Computed values

According to PBEsol, ZrNi2Si2 (space group I4/mmm) (at 2.5 GPa) has a bulk modulus of 196 GPa.

According to PET-OMAD-S (machine-learned potential), Li3Lu2ScPt3Sn3 (space group No. 44) has a bulk modulus of 105 GPa.

According to PBEsol, Ti3Co2Ir3 (space group No. 189) has a bulk modulus of 248 GPa.

At the SevenNet-l3i5 (machine-learned potential) level, Rh2CoNi (space group C2/m) shows a bulk modulus of 167 GPa.

According to PBEsol, LiCoBr4 (space group No. 82) has a bulk modulus of 8 GPa.

At the HISS level, sodium gallium hydride (NaGaH4) (space group No. 216) shows a bulk modulus of 13 GPa.

According to PET-OMat-S (machine-learned potential), B5N2P2As (space group No. 119) has a bulk modulus of 191 GPa.

According to PBEsol, Ba2Cd6BiSb (space group No. 38) has a bulk modulus of 42 GPa.

At the PBEsol level, Sc4NiPt3Sb4 (space group No. 215) shows a bulk modulus of 122 GPa.

At the PBEsol level, Ti3Au2NiInAl2 (space group No. 38) shows a bulk modulus of 141 GPa.

At the PBEsol level, CaYS2 (space group No. 123) shows a bulk modulus of 83 GPa.

According to PBEsol, VNi6In (space group P4/mmm) has a bulk modulus of 206 GPa.

At the HISS level, ZrTiN (space group No. 65) shows a bulk modulus of 215 GPa.

At the MACE-MPA-0 (machine-learned potential) level, GaAlBN3 (space group No. 44) shows a bulk modulus of 211 GPa.

According to HSE06, ScNiCoIn (space group F-43m) has a bulk modulus of 111 GPa.

According to SevenNet-l3i5 (machine-learned potential), CsLiZnTe2 (space group No. 156) has a bulk modulus of 21 GPa.

At the GAM level, ordered BeCd0.5Zn0.5Se2 (space group No. 156) shows a bulk modulus of 51 GPa.

According to SG4, Ga3BP4 (space group No. 38) has a bulk modulus of 98 GPa.

At the r2SCAN level, PtRh (space group No. 59) shows a bulk modulus of 277 GPa.

According to r2SCAN, CsCl-type iron monosilicide has a bulk modulus of 271 GPa. When it is measured, the bulk modulus is 225 GPa (powder, experimental equation of state to 67 GPa).

At the PBEsol level, Ga2Al2B3Sb7 (space group No. 119) shows a bulk modulus of 68 GPa.

At the PBEsol level, Nb4TaMo (space group P-3m1) shows a bulk modulus of 200 GPa.

At the PET-MAD-S 1.6 (machine-learned potential) level, ordered NaMgP0.5As0.5 (space group No. 99) shows a bulk modulus of 40 GPa.

At the LC-ωPBE level, Li2SnSSe2 (space group Imm2) shows a bulk modulus of 35 GPa.

According to SevenNet-0+D3(BJ) (machine-learned potential), MgLu2GeO6 (space group No. 146) has a bulk modulus of 133 GPa.

According to PBEsol, SnSi2 (space group No. 119) has a bulk modulus of 70 GPa.

According to PBEsol, TaVN2 (space group No. 150) has a bulk modulus of 316 GPa.

According to PBEsol, ScAlN2 (space group R-3m) has a bulk modulus of 232 GPa.

At the PBEsol level, ordered CuIn0.5Al0.5O2 (space group No. 12) shows a bulk modulus of 154 GPa.

At the PBEsol level, MoNAs (space group No. 36) shows a bulk modulus of 229 GPa.

At the EAM (force field) level, MoPd5 (space group No. 189) shows a bulk modulus of 164 GPa.

According to r2SCAN, LaSc3 (space group No. 65) has a bulk modulus of 42 GPa.